Calculated properties

SCAN+rVV10 predicts that Sc6O (space group P-31m) (at 1 GPa) has a volume of 20.5 Å³/atom.
HSE06 predicts that CsPbInCl6 (space group P312) (-2.4% uniaxial strain along [11-20]) has a volume of 37.7 Å³/atom.
MACE-MPA-0 (machine-learned potential) gives MoMnIrNi (space group Pmmm) a volume of 13.2 Å³/atom.
r2SCAN gives BaScSiF (space group P4/nmm) a volume of 25.2 Å³/atom.
SevenNet-l3i5 (machine-learned potential) gives ordered Cs0.5Rb1.5CoO2 (space group Amm2) a volume of 24.7 Å³/atom.
PBEsol predicts that Ba3Y4O9 (space group R3) has a volume of 16.7 Å³/atom.
When unstrained VPt3 (Pm-3m) is measured, the volume is 14.49 Å³/atom (diffraction). r2SCAN gives Cu3Au-type VPt3 (+3% uniaxial strain along [001]) a volume of 15.0 Å³/atom.
MACE-MPA-0 (machine-learned potential) predicts that Ti6TaMoGe4 (space group C2/m) has a volume of 15.8 Å³/atom.
PBEsol gives Hf2VRu (space group P4/mmm) (remark: not the ground state) a volume of 16.8 Å³/atom.
HSE06 gives HfZn3 (space group I4/mmm) a volume of 16.2 Å³/atom.
r2SCAN+SOC predicts that ordered PbGe1.5Si1.5 (space group Pm) has a volume of 25.4 Å³/atom.
PET-OMat-S (machine-learned potential) gives AgNiIn3 (space group P3m1) a volume of 20.6 Å³/atom.
PET-MAD-S 1.6 (machine-learned potential) gives BeCdSi2P4 (space group I-4) a volume of 19.0 Å³/atom.
Experimentally, LaMnSi2 (Cmcm) has a volume of 18.86 Å³/atom (293 K, diffraction). r2SCAN gives LaMnSi2 (space group Cmcm) a volume of 19.7 Å³/atom.
rMS-RPBEl gives Ti3Li (space group P4/mmm) a volume of 18.4 Å³/atom.
PBEsol predicts that Al4NAs2Sb (space group I-4) has a volume of 20.1 Å³/atom.
PET-MAD-S 1.6 (machine-learned potential) predicts that CuAgP (space group F-43m) has a volume of 16.0 Å³/atom.
SCAN gives ZrCrN (space group P4/nmm) a volume of 12.1 Å³/atom.
r2SCAN predicts that ordered Cs0.2Rb0.2Li0.6I (space group Cm) has a volume of 38.2 Å³/atom.
PBEsol predicts that Ge2SiC (space group R3m) (remark: doubtful: it relaxed to a cell whose proportions differ from the given one's by over 8%) has a volume of 16.4 Å³/atom.
MS1 gives B2Al2NAs2P (space group P1) a volume of 14.3 Å³/atom.
r2SCAN gives TaCoGe (space group P4/nmm) (+0.75% uniaxial strain along [001]) a volume of 14.0 Å³/atom.
TPSS gives Zr5Hg (space group P4/mmm) a volume of 22.3 Å³/atom.
MACE-MPA-0 (machine-learned potential) predicts that BaSrScAsO6 (space group F-43m) has a volume of 12.8 Å³/atom.
HSE06 gives YIn2GaN4 (space group Pmm2) a volume of 14.9 Å³/atom.
HSE06 gives Li2BaCdSb2 (space group C2/m) a volume of 26.0 Å³/atom.
PBEsol predicts that YBS3 (space group C2/m) has a volume of 17.5 Å³/atom.
PET-MAD-S 1.6 (machine-learned potential) gives CsLaO2 (space group P63/mmc) a volume of 20.9 Å³/atom.
PBEsol predicts that Zn4SeS3 (space group P-43m) has a volume of 20.0 Å³/atom.
r2SCAN+D3(BJ)-ATM gives Rb2LiZrOF5 (space group I4mm) a volume of 15.0 Å³/atom.
PBEsol gives ordered Ge0.125Si0.875 (space group Pmm2) a volume of 20.4 Å³/atom.
In the lab, CrO2 (P42/mnm) shows a volume of 9.50 Å³/atom (diffraction). GAM gives CaF2-type CrO2 a volume of 9.2 Å³/atom.